According to revTPSS, D03 triiron aluminide (at a pressure of 12 GPa) has a magnetic moment per atom of 1.44 μB/atom. When Fe3Al (Fm-3m) at ambient pressure is measured, the saturation moment per atom is 1.3 μB.
According to DFT (PBE), alpha-bismuth ferrite (-4.5% (0001) biaxial strain, out-of-plane dimension fixed) (remark: not the ground state) has a magnetic moment per atom of 0.62 μB/atom. Experimentally, BiFeO3 (perovskite) has a saturation moment per atom of 0.01 μB (in a saturating field, 5 K, weak ferromagnetism of canted antiferromagnet, epitaxial film, SQUID magnetometry).
At the DFT (PBEsol) level, monoclinic CaFeO6Si2 in C2/c (+2% (100) biaxial strain, out-of-plane dimension fixed) shows a magnetic moment per atom of 0.40 μB/atom.
According to DFT (PBEsol), orthorhombic S4SnV in Cmmm (at a pressure of 0.5 GPa) has a magnetic moment per atom of 0.17 μB/atom.
According to PW91, fcc cobalt has a magnetic moment per atom of 1.67 μB/atom. As measured, it has a saturation moment per atom of 1.7 μB (fcc, bulk phase value).
According to DFT (PBEsol), orthorhombic InLuV in Fmm2 ((010) plane strained biaxially by +1.5%) has a magnetic moment per atom of 0.00 μB/atom.
At the DFT (PBE) level, rhombohedral nickel carbonate in R-3c shows a magnetic moment per atom of 0.00 μB/atom.
According to DFT (PBEsol), L10 FeNi in P4/mmm (at a pressure of 6 GPa) has a magnetic moment per atom of 1.55 μB/atom. Experimentally, Fe0.5Ni0.5 (alloy, Fm-3m) at ambient pressure has a saturation moment per atom of 1.56 μB (single crystal, 300 K, disordered, volume magnetization).
According to DFT (PBEsol), orthorhombic CoFe4 in Fmmm (+2% (001) biaxial strain, out-of-plane dimension fixed) has a magnetic moment per atom of 2.34 μB/atom.
According to DFT (PBEsol), orthorhombic yttrium chromite ((100) plane strained biaxially by -2%) (remark: not the ground state) has a magnetic moment per atom of 0.60 μB/atom.
At the DFT (PBE) level, hexagonal strontium manganite in P6_3/mmc shows a magnetic moment per atom of 0.60 μB/atom.
According to HSE03, rhombohedral InNi2O6Sb in R3 has a magnetic moment per atom of 0.00 μB/atom.
According to HSE06 hybrid DFT, a sheet of VBr3 (+0.5% biaxial strain in its plane) has a magnetic moment per atom of 0.50 μB/atom.
At the DFT (PBEsol) level, MnGeN2 in P3m1 (+2% biaxial strain in the (0001) plane, other dimensions held) (remark: not the ground state) shows a magnetic moment per atom of 0.72 μB/atom.
According to WC, L12 TiCo3 in Pm-3m has a magnetic moment per atom of 0.26 μB/atom.
According to PBE+U, orthorhombic F7FeHfTl in Cmcm has a magnetic moment per atom of 0.40 μB/atom.
According to rev-vdW-DF2, NaFeO2 in R-3m (spins alternating (10-11) planes) has a magnetic moment per atom of 0.00 μB/atom.
According to DFT (PBE), MnFe2Pd2Ni7 in Pmm2 (-0.8% uniaxial strain along [010]) has a magnetic moment per atom of 1.22 μB/atom.
According to DFT (PBEsol), a two-dimensional (2D) nanosheet of Bi2MnS4 has a magnetic moment per atom of 0.71 μB/atom.
At the DFT (PBE) level, a sheet of CrSe2 (+2% uniaxial strain in its plane, at right angles to a shortest lattice vector) shows a magnetic moment per atom of 0.71 μB/atom.
At the PBE+U level, orthorhombic Co2CrO6Sb in Cmcm shows a magnetic moment per atom of 0.50 μB/atom.
According to PBE+U, cubic Eu6Os8Zn15 in Fm-3m has a magnetic moment per atom of 1.44 μB/atom.
According to LAK, rhombohedral Bi2FeO6Sc in R3 (+2.25% (0001) biaxial strain, out-of-plane dimension fixed) (remark: not the ground state) has a magnetic moment per atom of 0.50 μB/atom.
At the r2SCAN meta-GGA level, Ir3VO6 in R3 shows a magnetic moment per atom of 0.20 μB/atom.
According to PBE+U, Mg3CoCr8O16 in Cm has a magnetic moment per atom of 0.11 μB/atom.
At the DFT (PBE) level, orthorhombic CoFeNiPt in Pmmm (+1.6% uniaxial deformation along [001], cell otherwise fixed) shows a magnetic moment per atom of 1.39 μB/atom. Experimentally, unstrained Fe0.25Co0.25Ni0.25Pt0.25 (alloy, Fm-3m) has a saturation moment per atom of 1.456 μB (50 K, isothermal magnetization curve).
According to DFT (PBE), cubic cobalt trifluoride in Pm-3m (remark: doubtful) has a magnetic moment per atom of 0.83 μB/atom.
At the HSE06 hybrid DFT level, rhombohedral Cu2GaO8Sc3 in R-3m ((11-20) plane strained biaxially by +3%) shows a magnetic moment per atom of 0.14 μB/atom.
According to WC, tetragonal CoFeNiTi in P4mm has a magnetic moment per atom of 0.81 μB/atom.
At the RPBE level, LaMnSi2 in Cmcm (+3.6% biaxial strain in the (100) plane, other dimensions held) shows a magnetic moment per atom of 0.49 μB/atom. Measurements on LaMnSi2 (Cmcm) find a net moment of 0.45 μB/atom (extrapolated to infinite field, at 4.2 K, by magnetic measurements, on a polycrystal).
At the PW91 level, a two-dimensional (2D) nanosheet of PtS2Se2V (in the unit cell of VSnS2Se2) shows a magnetic moment per atom of 0.18 μB/atom.
At the DFT (PBEsol) level, cubic Fe4InLiO8 in F-43m (remark: not the ground state; doubtful) shows a magnetic moment per atom of 1.17 μB/atom.